First-principles data

Calculations on ordered ZrCoAs$_{0.5}$Sb$_{0.5}$ (No. 160) with PBEsol yield a calculated smallest direct gap of 1.108 eV.
Calculations on Br6 K2 Se1 (No. 225) (uniaxial strain ε = -2% along [111]) with HSE06@PBE yield a calculated smallest direct gap of 2.656 eV.
Calculations on BaBr2 (Fm-3m) (on the lattice of BaCl2) with GW (G0W0 from PBE) yield a calculated smallest direct gap of 6.898 eV.
Calculations on ordered Ge$_{0.5}$Sn$_{2.5}$N$_{4}$ (No. 216) (uniaxial strain ε = +1.5% along [001]) with PBEsol yield a calculated smallest direct gap of 0.283 eV.
Calculations on CdZnS2 (P3m1) with GW (G0W0 from PBEsol) (remark: doubtful: differences from other cells or methods may come from unequal k-meshes, smearings or other settings) yield a calculated smallest direct gap of 2.377 eV.
Calculations on WO$_{3}$ (tungsten oxide) (No. 221) with PBE yield a calculated smallest direct gap of 1.624 eV. Measurements on WO3 (P21/c) find a smallest direct gap of 3.5 eV (direct optical gap, photoelectrochemical).
With HSE06@PBE, we obtain for As2 Te3 (No. 12) (uniaxial strain ε = -0.8% along [100]) a calculated smallest direct gap of 0.786 eV. When unstrained As2 Te3 (monoclinic, C2/m) is measured, the band gap is 1.0 eV (0 K).
Calculations on ordered In$_{0.75}$Al$_{0.25}$P (No. 115) (at the lattice parameters of Ga$_{3}$AlP$_{4}$) with GW (G0W0 from PBEsol) yield a calculated smallest direct gap of 2.025 eV. Experimentally, In0.75Al0.25P (alloy, P63mc) has a band gap of 2.05 eV (nanostructure, 300 K, cathodoluminescence).
With HSE06, we obtain for Cd1 Pb1 Se1 Te1 (No. 160) a calculated smallest direct gap of 1.329 eV.
Calculations on WMo3S3Se5 (P3m1) (+3% shear strain between [0001] and [1-100]) with PBE yield a calculated smallest direct gap of 0.469 eV.
With GW (G0W0 from PBE), we obtain for CdTe (cadmium telluride) (uniaxial strain ε = -0.5% along [111]) a calculated smallest direct gap of 1.445 eV. Experiment gives unstrained CdTe (zincblende, F-43m) a band gap of 1.49 eV (298 K, direct).
Calculations on Cl1 Ga1 S2 Zn1 (No. 10) with r2SCAN yield a calculated smallest direct gap of 1.442 eV.
Calculations on Rh2O3 (R-3c) (+0.8% biaxial strain in the (0001) plane) with PBEsol yield a calculated smallest direct gap of 0.728 eV. Measurements on unstrained Rh2O3 (III, Pbca) find a band gap of 1.2 eV.
With r2SCAN, we obtain for ordered RuGe$_{0.25}$Si$_{0.75}$ (No. 4) (external pressure of 10 GPa) a calculated smallest direct gap of 0.326 eV.
Calculations on ordered LuSc$_{0.5}$In$_{0.5}$N$_{2}$ (No. 119) with PBEsol yield a calculated smallest direct gap of 0.536 eV.
With mBJ, we obtain for Ga$_{2}$InN$_{3}$ (gallium indium nitride) (No. 146) (uniaxial strain ε = +1.6% along [0001]) a calculated smallest direct gap of 1.848 eV.
Calculations on a free-standing 2D crystal of SnS$_{2}$ (tin sulfide) (uniaxial Δa/a$_{0}$ = +4%, with a the shortest lattice vector) with r2SCAN+D3(BJ) yield a calculated smallest direct gap of 2.137 eV.
With GW (G0W0 from PBE), we obtain for 2H-GaP ((0001) plane strained biaxially by +3%, remaining dimensions unchanged) a calculated smallest direct gap of 1.400 eV. As measured, GaP (wurtzite, P63mc) has a band gap of 2.13 eV (nanostructure, 4 K).
Calculations on NiAs-type MgTe (P63/mmc) (-2% biaxial strain in the (10-10) plane) with HSE06@PBE yield a calculated smallest direct gap of 2.767 eV. Experiment gives unstrained MgTe (zincblende, F-43m) a band gap of 3.4 eV (direct, low temperature).
With LDA, we obtain for PbSnO$_{2}$ (lead tin oxide) (No. 160) a calculated smallest direct gap of 1.277 eV.
Calculations on WSi3O8 (C2) with HSEsol yield a calculated smallest direct gap of 2.879 eV.
With PBE+D3, we obtain for ordered SnGe$_{0.5}$Si$_{1.5}$N$_{4}$ (No. 6) (uniaxial strain ε = -1.2% along [001]) a calculated smallest direct gap of 2.009 eV.
Calculations on ordered Cd$_{0.5}$Zn$_{0.5}$TiO$_{3}$ (No. 146) (+1% (0001) biaxial strain) with PBEsol yield a calculated smallest direct gap of 3.123 eV.
With GW (G0W0 from PBE), we obtain for Ge1 Mg1 N2 (No. 156) a calculated smallest direct gap of 1.003 eV. In the lab, Ge1 Mg1 N2 (Pna21) shows a band gap of 4.28 eV (film, optical transmittance).